Computed values

formula  symmetry  case  functional  remark  result  measured
monoclinic CuFeI4  Cm  -  rev-vdW-DF2  -  shortest distance from I to its first shell of neighbours 2.657 Å; longest distance from I to its first shell of neighbours 2.849 Å  -
IrAl  Pnma  -  DFT (r2SCAN)  -  density of states within about 0.2 eV of the Fermi level 0.433 states/eV per atom  -
monoclinic SnGa4Se7  Pc  -0.5% strain applied along the [001] axis  DFT-PBEsol  -  electron effective mass 0.25 electron masses  -
monoclinic In4AlSbPAs5  Cm  -  DFT-PBEsol  -  volume 27.4 Å³ per atom  -
Nb2SiC  P4/mmm  +1% biaxial strain in the (001) plane  DFT (r2SCAN)  -  density of states within about 0.2 eV of the Fermi level 0.510 states/eV per atom; mean Fermi velocity 5.962 10⁵ m/s  -
hexagonal MgBi  P-6m2  biaxial ε∥ = -1%, (0001) plane  DFT-PBEsol  -  density of states within about 0.2 eV of the Fermi level 0.522 states/eV per atom; mean Fermi velocity 10.31 10⁵ m/s; energy relative to the unstrained cell 0.910 meV/atom; mean in-plane stress, positive in tension -0.462 GPa  -
β-CoSO4  -  -  DFT (r2SCAN)  -  largest spin moment on one atom 2.730 μB  ordered moment = 3.22 μB (for Co, 4.2 K, neutron diffraction)
monoclinic LaAsSe3  P21/m  -  DFT-PBE  -  formation energy -1.04 eV per atom  -
hexagonal HfTi3N4  P-6m2  -  WC  doubtful: the k-mesh, or the interpolation on it, may be too coarse  density of states within about 0.2 eV of the Fermi level 0.324 states/eV per atom  -
hcp Li  -  -  DFT-PBE  -  volume 20.1 Å³ per atom  volume = 21.34 Å³/atom (78 K, diffraction)
monoclinic MoCrSi2  P21  biaxial ε∥ = -0.8%, (001) plane  DFT (r2SCAN)  doubtful  magnetic moment 0.43 μB per atom  -
MoReS4  P-6m2  -  DFT (LDA)  -  density of states within about 0.2 eV of the Fermi level 0.562 states/eV per atom  -
monoclinic Zr3S2Se4  C2/m  -  DFT-PBE  doubtful: it includes the strain energy of another functional's geometry  formation energy -1.40 eV per atom  -
trigonal Cu2MgSnS4  P-3m1  under 2 GPa  DFT-PBE  -  lattice constant a 3.822 Å; lattice constant c 14.02 Å; density 3.729 g/cm³; mean distance to the nearest neighbour 2.230 Å; shortest distance from Sn to its first shell of neighbours 2.653 Å; longest distance from Sn to its first shell of neighbours 2.653 Å  -
1T-VTe2  P-3m1  -  DFT (LDA)  -  magnetic moment 0.00 μB per atom  -
orthorhombic Ga5SbAs6  Pmm2  -  PET-OMAD-S (machine-learned potential)  -  formation energy -0.15 eV per atom  -
ZrSiTe  P4/nmm  on the lattice of ZrSiSe  LDA (VWN)  -  density of states within about 0.2 eV of the Fermi level 0.274 states/eV per atom  -
orthorhombic SnPb2S3  Immm  biaxial ε∥ = +3%, (001) plane  DFT-PBEsol  without LO-TO splitting  highest zone-center phonon 210 cm⁻¹  -
tetragonal Sr2HfTiO6  P4/mmm  under 2.5 GPa  MACE-MPA-0 (machine-learned potential)  -  volume 13.1 Å³ per atom  -
NbWTe4  P-6m2  -  vdW-DF  -  volume 29.5 Å³ per atom  -
trigonal SrGeCO  P3m1  -  MACE-MPA-0 (machine-learned potential)  -  lowest optical phonon at the zone centre (negative if imaginary) 82.78 cm⁻¹  -
cubic Tl3CrO3  I-43m  -  DFT (r2SCAN)  -  magnetic moment 0.00 μB per atom  -
tetragonal Pb2ZrTiO6  P4/mmm  -  AM05  -  formation energy -2.41 eV per atom  -
Pb2SbBr  P3m1  -  GLLB-SC  -  computed smallest direct gap 0.971 eV  -
CdZnTe2  P3m1  -  DFT (LDA)  -  lowest optical phonon at the zone centre (negative if imaginary) 33.47 cm⁻¹  -
tetragonal CdBe2Ge2  P4/nmm  -  DFT (r2SCAN)  -  density 5.870 g/cm³; mean distance to the nearest neighbour 2.472 Å; lattice constant a 3.909 Å; lattice constant c 10.21 Å; mean distance from the Cd site to its 16 nearest neighbours 3.103 Å  -
orthorhombic CsMgFeF6  Imma  -  PBE+U  -  formation energy -3.22 eV per atom  -
hexagonal TiReSi  P-62m  +3% strain applied along the [0001] axis  DFT-PBE  -  mean transverse strain -0.717 %  -
AlTaO4  Pbcn  -0.5% biaxial strain in the (001) plane  DFT-PBEsol  -  longest distance from Al to its first shell of neighbours 1.910 Å; strain normal to the (001) plane 0.434 %  -
monoclinic Zn3GeO4  Cm  -  rev-vdW-DF2  -  volume 13.1 Å³ per atom  -
rutile GeO2  P42/mnm  +1% biaxial strain in the (001) plane  revTPSS  -  volume 9.5 Å³ per atom  unstrained GeO2 (P42/mnm): volume = 9.21 Å³/atom (diffraction)
YGaN2  P-4m2  -0.75% uniaxial strain along [001]  HSE06@PBE  -  computed band gap 1.48 eV  -